Simulation summary

CdZn5O6 (P3m1), neutral Zn monovacancy (site 3 of 5), 48-atom cell / DFT (PBEsol) (remark: doubtful: the moment doesn't fit the electron count, so bands are partly filled on this k-mesh) / total spin moment per cell 1.358 μ_B / largest on-site spin moment 0.286 μ_B
Co3Al8 (100) (C2/m), 12.1 Å film / DFT (LDA) / DOS near EF (about ±0.2 eV) 0.384 states/eV per atom
TiSiC2 (P63mc) / DFT (PBE) (remark: doubtful) / average high-frequency dielectric constant 12.77 / orientationally averaged refractive index in the long-wavelength limit 3.573
Sn2GeSe6 (P-31m), atomically thin sheet, 1 layer / HSE06@PBE / calculated electronic band gap 1.02 eV
WMoSeS3 (P3m1) / r²SCAN+D3(BJ) / calculated electronic band gap 0.98 eV
ordered Mg0.125Zn0.875O (P3m1), neutral H interstitial defect, 48-atom cell, from the pure elements / DFT (r2SCAN) (remark: doubtful: it includes the strain energy of another functional's geometry) / ΔEf 1.62 eV
Nb3VN4 (P-6m2) / DFT (PBE) / a-axis length 2.917 Å / c-axis lattice parameter 11.29 Å / mass density 7.698 g/cc / average nearest-neighbor distance 2.185 Å / shortest interatomic distance 2.128 Å
alpha-quartz GeO2 (P3121) / DFT (PBE) / calculated direct band gap 3.532 eV [experiment: band gap 6.6 eV (hexagonal, quartz type)]
CrZrO3 (Pnma), N substituting for O (2-fold site), 4.17% N / PBE+U (remark: not the ground state) / total spin moment per cell 31 μ_B / largest on-site spin moment 3.641 μ_B
SnO (Pmn21), sheet, 3 layers / HSE06@PBE / E_vac − E_CBM 3.05 eV [experiment: SnO (P4/nmm): electron affinity 3.8 eV (printed film about 4 nm thick, UPS)]
TaNO (001) (C2/m), 19.2 Å film / DFT (PBE) (remark: doubtful: it includes the strain energy of another functional's geometry) / surface energy σ 1.03 J/m²
ordered Ge0.125Si0.875 (Pm), neutral H interstitial defect, 32-atom cell / DFT (PBEsol) / maximum atomic displacement in the host lattice 0.486 Å
MoSi2-type Hf2Cu (110), 4.4 Å film / r²SCAN+rVV10 / electron work function 4.23 eV
IrCo2Al (010) (Immm), 8.2 Å film / DFT (PBE) (remark: doubtful: it includes the strain energy of another functional's geometry) / surface energy σ 1.84 J/m²
rock-salt zirconium nitride (001) (Fm-3m), 6.8 Å film / DFT (LDA) / electron work function 2.58 eV [experiment: ZrN (Fm-3m): work function 3.9 eV]
InGa2As3 (Cm), S atom occupying an As lattice site (next to 4 Ga), under +0.8% of biaxial strain in the (10-10) plane ({211} on the underlying cubic axes), 1 in 12 / DFT (PBEsol) / calculated energy gap between occupied and unoccupied states 0.000 eV
CuInSe2 (P-4m2), neutral Se vacancy, 32-atom cell, from the pure elements / DFT (PBE) / ΔEf 1.91 eV
gallium(III) selenide (R-3c) / PET-OMAD-S (machine-learned potential) / mean atomic volume 21.3 Å^3/atom [experiment: Ga2Se3 (Cc): volume 24.56 Å³/atom (diffraction)]
Ge6Si (C2/m), (001) surface, 9.2 Å film, hydrogen-capped / PBE0@PBE / ionization potential (IP) 5.06 eV
TaTi5C4Si2 (P3m1) / RPBE (remark: doubtful: it includes the strain energy of another functional's geometry) / formation energy -0.83 eV atom⁻¹
ThRu2 (I4_1/amd), Ba atom occupying a Th lattice site, under +1% of biaxial strain in the (001) plane, 25% Ba / DFT (r2SCAN) (remark: doubtful: the average over energy may be far from the value at the Fermi level itself, and can even change the other way) / DOS near EF (about ±0.4 eV) 1.133 states/eV per atom
Pt2SSe2Te (Pm), P substituting for Se (site 1 of 2), 1 in 8 / PET-OMAD-S (machine-learned potential) (remark: doubtful: it includes the strain energy of another functional's geometry) / energy of substitution 0.35 eV
CrW3C2N2 (Fmm2), neutral antisite Cr on the W sublattice (next to 4 C and 2 N), under -2.4% of biaxial strain in the (001) plane (on the ordered crystal's own axes), 24-atom cell, from the pure elements / DFT (r2SCAN) (remark: doubtful: it includes the strain energy of another functional's geometry) / ΔEf -0.03 eV
CuTaO3 (R-3c), (11-20) surface, 5.2 Å film / PET-OMat-S (machine-learned potential) / surface energy σ 0.69 J/m²